Simulation summary

- monoclinic Hf2Ti2NbN5 [Cm]: MACE-MPA-0 (machine-learned potential) volume 10.8 Å³/atom
- monoclinic Pt2SSe3 [P21/m]: DFT (PBE) (remark: doubtful: it includes the strain energy of another functional's geometry) formation energy -0.34 eV/atom
- TaInPCl, freestanding sheet, isotropic in-plane strain of +1.5%: DFT (PBE) (remark: without LO-TO splitting) highest zone-center phonon 431 cm-1
- tetragonal LaRh2Ge2 [I4/mmm]: DFT (PBEsol) formation energy -0.93 eV/atom
- trigonal Fe6SnGe2Si3 [P3m1]: DFT (PBE) magnetic moment 0.53 μB/atom
- trigonal InGaP2 [P3m1], (0001) plane strained biaxially by +2.4%: GW (G0W0 from LDA) theoretical band gap 0.97 eV [expt.: unstrained InGaP2 (phase not stated): band gap 1.8 eV]
- orthorhombic SnCdZnO3 [Imm2]: DFT (PBE) formation energy -1.07 eV/atom
- A15 V3Pt: PET-OMat-S (machine-learned potential) volume 13.9 Å³/atom [expt.: volume 13.89 Å³/atom (diffraction)]
- monoclinic Ga8Te2Se5S [Pm]: PBE+D3(BJ) lattice constant a 6.616 Å, lattice constant b 3.834 Å, lattice constant c 16.18 Å, density 5.016 g/cm³, mean distance to the nearest neighbour 2.469 Å, β of the conventional cell 90.48 °
- MnBi2Se4, freestanding sheet: RPBE electron affinity 4.63 eV
- Ta5NbC2N4 [Cm], +1.5% uniaxial strain along [001]: r2SCAN meta-GGA density of states within about 0.4 eV of the Fermi level 0.214 states/eV per atom, energy relative to the unstrained cell 3.347 meV/atom, uniaxial stress, positive in tension 6.295 GPa
- orthorhombic IrPtGe2 [Pmc21]: MACE-MPA-0 (machine-learned potential) volume 16.3 Å³/atom